DFT results

We ran r²SCAN+rVV10 on Na2CaPbCl8 in P2/m and found that its theoretical band gap is 1.03 eV. When Na3CrPu3S8 in R-3m, No. 166 is calculated with r²SCAN, the theoretical band gap is 0.00 eV. We ran HSE06 on Sc2RuSi2 in C2/m, No. 12 and found that its theoretical band gap is 0.00 eV. We ran r²SCAN on NaSr2OsO6 in P21/c and found that its theoretical band gap is 0.00 eV. When LiInSnO4 in Imma, No. 74 is calculated with HSE06, the theoretical band gap is 3.87 eV. When KMo3S3 in P63/m is calculated with HSE06, the theoretical band gap is 0.00 eV. When Cu3Fe4(PO4)6 in P-1, No. 2 is calculated with HSE06, the theoretical band gap is 3.53 eV. When Sc2Pt6Al15 in Cmcm, No. 63 is calculated with r²SCAN, the theoretical band gap is 0.00 eV. We ran HSE06 on NaLiNbCl6 in P-31c, No. 163 and found that its theoretical band gap is 1.49 eV. When CaMgNi10 in Pmmm, No. 47 is calculated with r²SCAN, the theoretical band gap is 0.00 eV. When C5H2N4 in Pca21 is calculated with HSE06, the theoretical band gap is 3.41 eV. When K3PrPm2O6 in C2/m is calculated with HSE06 (remark: 4f levels left out), the theoretical band gap is 5.16 eV. We ran r²SCAN on Nb2Cu2GeSi in P4mm, No. 99 and found that its theoretical band gap is 0.00 eV. When Pu2HfH6 in Immm is calculated with r²SCAN, the theoretical band gap is 0.00 eV. We ran HSE06 on BaMg3Sn2 in C2/m, No. 12 and found that its theoretical band gap is 0.00 eV. We ran r²SCAN on Co3PdPt12 in P4/mmm, No. 123 and found that its theoretical band gap is 0.00 eV. We ran r²SCAN on Rh6Al5Si in Immm, No. 71 and found that its theoretical band gap is 0.00 eV. When Cd2PdCl8 in C2/m, No. 12 is calculated with HSE06, the theoretical band gap is 2.25 eV. When Cu2GeTe3 in Imm2, No. 44 is calculated with HSE06, the theoretical band gap is 0.00 eV. We ran HSE06 on LaRhBi2 in I4/mmm and found that its theoretical band gap is 0.00 eV. We ran HSE06 on Ca2Mn12As7 in P-6, No. 174 and found that its theoretical band gap is 0.00 eV. When FeNi in Pmmn is calculated with r²SCAN, the theoretical band gap is 0.00 eV. When Hf(HPO3)2 in P-3, No. 147 is calculated with HSE06, the theoretical band gap is 6.97 eV. When FeNiZn in I4mm, No. 107 is calculated with HSE06, the theoretical band gap is 0.00 eV. When Ti4Ta2NbMo2 in P-1, No. 2 is calculated with r²SCAN, the theoretical band gap is 0.00 eV. When CaEu2Te3 in P-3m1, No. 164 is calculated with HSE06, the theoretical band gap is 1.09 eV. We ran HSE06 on Rb2PuI4Cl2 in P-1, No. 2 and found that its theoretical band gap is 1.49 eV. We ran HSE06 on C16H32N2O9 in C2, No. 5 and found that its theoretical band gap is 6.63 eV. When BaCu4SbP2 in P4/mmm, No. 123 is calculated with r²SCAN, the theoretical band gap is 0.00 eV. When elpasolite Cs2NaBiCl6 is calculated with HSE06, the theoretical band gap is 4.69 eV. When it is measured, the optical gap is 3.42 eV (UV-vis absorption). When C2H7NO3S in P21/c, No. 14 is calculated with HSE06, the theoretical band gap is 7.83 eV. When Pb6CdTeO10 in C2221, No. 20 is calculated with HSE06, the theoretical band gap is 3.06 eV.